First-principles data

Crystal  Space group  Case  Theory  Remark  Volume [Å³ per atom]  experimental value
NbBiPb$_2$O$_6$  Pmm2, orthorhombic  at p = 2 GPa  r2SCAN+rVV10  -  16.0  -
LuH$_2$Cl  P6/mmm, hexagonal  -  PET-OMAD-S (machine-learned potential)  -  14.8  -
zinc-blende GaP  F-43m  -  DFT (PBE)  -  21.3  volume = 20.24 Å³/atom (diffraction)
TaCu$_2$LaBa$_2$O$_8$  P4/mmm, tetragonal  -  MACE-MPA-0 (machine-learned potential)  -  14.1  volume = 13.55 Å³/atom (diffraction)
Ni$_2$OSBr$_2$  Pmm2, orthorhombic  -  rev-vdW-DF2  -  18.5  -
Y3Pd4  R-3  +1.5% uniaxial strain along [0001]  r2SCAN meta-GGA  -  20.7  -
Fe  I4/mmm, tetragonal  -  PW91  -  10.6  Fe (Im-3m): volume = 11.76 Å³/atom (298 K, diffraction)
VTaO$_5$  Cmmm, orthorhombic  -  DFT (PBEsol)  -  17.1  VTaO5 (Pnma): volume = 16.19 Å³/atom (diffraction)
Mo2SSe3  P3m1  -  GFN1-xTB (tight binding)  doubtful: it relaxed to a cell whose proportions differ from the given one's by over 8%  19.6  -
CoNi2Si6  Immm  -2% uniaxial strain along [010]  PET-MAD-S 1.6 (machine-learned potential)  -  12.6  -
AlSb  P63/mmc  -  DFT (PBEsol)  -  28.0  AlSb (F-43m): volume = 28.86 Å³/atom (diffraction)
As  Pm-3m  -  RPBE  -  21.4  As (R-3m): volume = 21.33 Å³/atom (78 K, diffraction)
famatinite (Cu$_3$SbS$_4$)  -  under biaxial strain of +1% in the (001) plane  PET-OMAD-S (machine-learned potential)  -  19.0  unstrained Cu3SbS4 (I-42m): volume = 19.49 Å³/atom (diffraction)
Zr5S2Se8  P-3m1  -  PBE+D3(BJ)  doubtful  23.7  -
AlInNSb  P3m1, trigonal  -  DFT (PBEsol)  -  21.3  -
Ni$_3$CoSi$_4$  R3, rhombohedral  under biaxial strain of -1.5% in the (0001) plane  DFT (PBEsol)  -  10.8  -
NiCuZn2  Pmmm  +1.2% biaxial strain in the (010) plane  PET-OMat-S (machine-learned potential)  -  12.5  -
Ti2TaNbRu4  P4/mmm  -2% uniaxial strain along [110]  PET-OMAD-S (machine-learned potential)  -  14.8  -
YRbTe$_2$  P6$_3$/mmc, hexagonal  -  MACE-MPA-0 (machine-learned potential)  -  38.2  -
TaSiC$_2$  P3m1, trigonal  under biaxial strain of +2.25% in the (0001) plane  DFT (PBE)  -  12.8  -
SnSi5C3Ge3  Pm  -  DFT (PBEsol)  -  15.1  -
Zn$_3$Cd$_3$S$_5$Se  Cm, monoclinic  under biaxial strain of -0.5% in the (001) plane  Stillinger-Weber (force field)  -  22.6  -
WZrN$_2$  P-6, hexagonal  under biaxial strain of -0.5% in the (10-10) plane  AM05  -  11.5  -
PtOS  P3m1, trigonal  -  rev-vdW-DF2  -  14.2  -
B$_2$O$_3$  R-3c, rhombohedral  -  r2SCAN+rVV10  -  9.6  B2O3 (P3121): volume = 9.05 Å³/atom (diffraction)
GeSi$_2$  P3m1, trigonal  -  DFT (PBEsol)  -  21.0  -
Cr$_2$NaK$_3$O$_8$  P-3m1, trigonal  -  DFT (PBE)  -  16.7  volume = 15.96 Å³/atom (diffraction)
full-Heusler AlFe$_2$Ta  Fm-3m, cubic  -  DFT-LDA  -  12.2  -
Sn$_2$GeSiO$_8$  I-4, tetragonal  under biaxial strain of +1.5% in the (100) plane  rigid-ion Morse (force field)  -  10.7  -
WTa$_2$  Fmmm, orthorhombic  uniaxial strain ∥ [100]: +0.75%  EAM (force field)  -  17.2  -
NiCrAs  P-62m, hexagonal  -  revPBE  -  14.2  volume = 13.09 Å³/atom (diffraction)
epsilon-FeSi  -  uniaxial strain ∥ [001]: -3%  DFT (PBE)  -  10.8  -